{"compound": "Sc4As3Te", "space_group": "Cmmm", "method": "r²SCAN", "theoretical bandgap energy [eV]": 0.00}
{"compound": "cubic Hf2Mn", "space_group": "Fd-3m", "system": "no spin", "method": "r²SCAN", "theoretical bandgap energy [eV]": 0.00}
{"compound": "tetragonal Ta2CrB2(201) slab", "space_group": "P4/mbm", "system": "no spin", "method": "r2SCAN+rVV10", "WF [eV]": 4.67}
{"compound": "cubic Nb3Zn3C(100) slab", "space_group": "Fd-3m", "method": "r²SCAN", "surface energy per unit area [J/m²]": 2.53}
{"compound": "LiMoN2", "space_group": "R3m", "system": "(01-15) surface", "method": "r²SCAN", "surface energy per unit area [J/m²]": 1.01}
{"compound": "Zn8Ge4Si4BiP15", "space_group": "P1", "system": "(001) surface", "method": "r²SCAN", "remark": "may be polar", "surface energy per unit area [J/m²]": 0.94}
{"compound": "Rh4GaSi3", "space_group": "R3", "method": "r²SCAN", "average energy of a set of vacancies [eV]": 0.98}
{"compound": "cubic AgGa5O8(100) slab", "space_group": "F-43m", "method": "r2SCAN+rVV10", "surface energy per unit area [J/m²]": 0.87}
{"compound": "Sc4Mg3Cu", "space_group": "P4/mmm", "method": "GGA-PBEsol", "formation energy from the elements [eV per atom]": -0.08}
{"compound": "Ta2Te", "space_group": "P4/nmm", "method": "LDA", "net spin moment [Bohr magnetons per atom]": 0.00}
{"compound": "monoclinic Rb2SrZn2O4", "space_group": "C2/m", "method": "r²SCAN", "net spin moment [Bohr magnetons per atom]": 0.00}
{"compound": "K2TeOF4", "space_group": "Cmcm", "method": "r2SCAN+rVV10", "theoretical bandgap energy [eV]": 5.37}
{"compound": "rhombohedral Ru5ZnSi4", "space_group": "R-3m", "method": "r²SCAN", "weighted surface energy of the Wulff shape [J/m²]": 2.05, "fraction of the Wulff shape covered by the predominant {hkl} family [%]": 44, "Wulff shape flatness": 1, "elongation of the Wulff polyhedron": 1, "Wulff shape sphericity Ψ": 0.93, "formation energy of a 5 nm nanoparticle [eV per atom]": -0.386}
{"compound": "monoclinic P2Te2O9", "space_group": "Cc", "observed": "volume = 13.21 Å³/atom (298 K, diffraction)", "method": "HSE", "volume per atom [A^3/atom]": 13.4}
{"compound": "Cd5Se4S", "space_group": "P3m1", "system": "Sb on S's site", "method": "r2SCAN+rVV10, against HSE06's band edges", "acceptor level position above Ev [eV]": 0.82, "distance of the deepest charge transition level from the closer band edge [eV]": 0.75, "defect-related photoluminescence (PL) peak energy [eV]": 0.43, "classical barrier for nonradiative carrier capture [eV]": 0.15}
{"compound": "monoclinic Ti(NO3)4(110) slab", "space_group": "P21/c", "method": "r2SCAN+rVV10", "surface energy per unit area [J/m²]": 0.13}
{"compound": "Ru3Si", "space_group": "P4/mmm", "method": "r²SCAN", "E_form of the lowest-energy stoichiometric antisite pair [eV]": 1.76}
{"compound": "orthorhombic Hf2NbC3", "space_group": "Pnma", "method": "r²SCAN", "rigidity modulus [GPa]": 209, "elastic modulus (E) [GPa]": 497}
{"compound": "rhombohedral HfNb2C2", "space_group": "R-3m", "system": "face: (0 0 1), rich: C", "method": "r²SCAN", "surface formation energy of the most stable termination of the (001) facet at the upper limit of the carbon chemical potential [J/m²]": 2.65, "work function Φ of the lowest-energy (001) surface termination at the C-rich limit [eV]": 4.68}
{"compound": "BaSr(O2)2", "space_group": "C2/m", "method": "r²SCAN", "calculated density [g cm⁻³]": 5.13, "energy relative to competing phases [meV/atom]": 37, "cohesive energy [eV per atom]": 4.59}
{"compound": "InSiS3", "space_group": "P-31m", "method": "HSE06 with spin-orbit coupling", "theoretical bandgap energy [eV]": 2.11}
{"compound": "tetragonal MnCoAl2", "space_group": "I4/mmm", "method": "GGA-PBEsol", "volume per atom [A^3/atom]": 12.1}
{"compound": "orthorhombic Y3Cu4Ge4(114) slab", "space_group": "Immm", "method": "r²SCAN", "surface energy per unit area [J/m²]": 1.38}
{"compound": "hexagonal ThGa2", "space_group": "P6/mmm", "method": "r²SCAN", "rigidity modulus [GPa]": 68, "elastic modulus (E) [GPa]": 166}
{"compound": "monoclinic Sc3Te2S2", "space_group": "C2/m", "system": "Vac(S)^{×} center, S-rich", "method": "r²SCAN", "energy of formation [eV]": 4.85}
{"compound": "orthorhombic Pd4Ag3", "space_group": "Immm", "method": "r²SCAN", "bulk elastic modulus [GPa]": 146}
{"compound": "tetragonal Zn5Te4S", "space_group": "I-4", "method": "r2SCAN+rVV10", "calculated density [g cm⁻³]": 5.50, "energy relative to competing phases [meV/atom]": 22, "cohesive energy [eV per atom]": 2.73}
{"compound": "Pr4Sb3Se", "space_group": "P2/c", "system": "(121) surface", "method": "r²SCAN", "WF [eV]": 3.43}
{"compound": "hexagonal BaPt(10-10) slab", "space_group": "P63/mmc", "method": "RPBE", "adsorption energy of atomic hydrogen at the GGA-RPBE level [eV]": -0.31}
{"compound": "C11b Hf2Cu(107) slab", "method": "r²SCAN", "surface energy per unit area [J/m²]": 2.09}
{"compound": "tetragonal WMo2O6", "space_group": "P42/mnm", "method": "r²SCAN", "volume per atom [A^3/atom]": 11.1}
{"compound": "orthorhombic Sr3CuAu2", "space_group": "Pnma", "method": "r2SCAN+rVV10", "net spin moment [Bohr magnetons per atom]": 0.00}